DFT results

1. Ir4NiPd4 (Imm2): HSEsol computed energy band gap 0.00 eV
2. TiPd2Sn, (110)-oriented film, approx. thickness 9 Å, Pt instead of the outermost Pd: LDA computed energy band gap 0.00 eV
3. CoRh4 (I4/m): r2SCAN computed energy band gap 0.00 eV
4. Cd2SnBr6 (C2/m), atomically thin sheet, thickness 1 layer: optB86b-vdW computed energy band gap 2.57 eV
5. Ti3NiS6 (R-3): PBEsol+DMFT computed energy band gap 0.00 eV; vs experiment: Ni0.3333TiS2 (alloy): band gap = 0 eV (a metal, no gap)
6. HfZr2Ru3Ge2Si (Amm2): HSE06 computed energy band gap 0.00 eV
7. Ti2TaSb (P4/mmm), (110) surface, 4.9 Å film: SOGGA computed energy band gap 0.00 eV
8. SnGeS3 (P2_1/c): HSE06@PBE computed energy band gap 2.14 eV; vs experiment: band gap = 2.23 eV
9. AuAsTe(100) surface (C2/m), 11.9 Å thick layer: HSE06 computed energy band gap 0.00 eV
10. RaMnSbF(101) surface (P4/nmm), 8.2 Å thick layer: HSE06 (remark: not the ground state) computed energy band gap 0.00 eV
11. CaLa2ZrO6(11-20) surface (R-3), 8.9 Å thick layer: r2SCAN computed energy band gap 3.87 eV
12. GaSi2P (I-42d): LDA computed energy band gap 0.60 eV
13. Ba3Ca3As4P2 (R32): HSE12 computed energy band gap 0.92 eV
14. BaSrSi (Pnma), (100) surface, 12.6 Å film: BLYP computed energy band gap 0.00 eV
15. CoPt2(001) surface (I4_1/amd), 5.7 Å thick layer: HSE06 computed energy band gap 0.00 eV
16. Ca2Ta2O7 (C2/m): optB86b-vdW computed energy band gap 4.62 eV
17. LiMgBN2 (I-4m2): HSE06 computed energy band gap 3.83 eV
18. ordered Ba2AuS2Br0.5Cl0.5 (P2/m): B3PW91 (remark: doubtful: the cells may differ in a second way, such as a distortion that only some of them made, so their differences needn't come from the stated change) computed energy band gap 3.54 eV
19. TiV5(110) surface (C2/m), 3.6 Å thick layer: HSEsol computed energy band gap 0.00 eV
20. TaTcIrAl(110) surface (F-43m), 6.5 Å thick layer: r2SCAN computed energy band gap 0.00 eV
21. A15 Cr3Si: HISS computed energy band gap 0.00 eV; vs experiment: band gap = 0 eV (A15, metallic, no gap)
22. YAu2Ga2(100) surface (I4/mmm), 6.0 Å thick layer: HSE06 computed energy band gap 0.00 eV
23. ordered Mg0.25Cd0.5Zn0.25Te (Cm): HSE06 computed energy band gap 1.86 eV
24. Ba2CaTaO6(010) surface (C2/m), 11.9 Å thick layer: PBEsol computed energy band gap 0.00 eV
25. In4SbTe3 (I4/mmm): SOGGA computed energy band gap 0.00 eV
26. TaW2Mo (F-43m): rev-vdW-DF2 computed energy band gap 0.00 eV
27. La4Sc, (110)-oriented film, slab thickness ca. 8 Å, Miller indices {100} in the underlying cubic lattice, Lu substitution at the outermost La positions: WC computed energy band gap 0.00 eV
28. MgTaRuIr (F-43m): HSE06 computed energy band gap 0.47 eV
29. InGaSe3 (Cc): HSE06 computed energy band gap 1.78 eV
30. PtPdNi2SiGe3 (Pm): PBEsol computed energy band gap 0.00 eV
31. RbTlAu2I4(001) surface (I222), 13.0 Å thick layer: HSE06 computed energy band gap 3.86 eV
32. TiVC2 (P6_3/mmc): HSEsol computed energy band gap 0.00 eV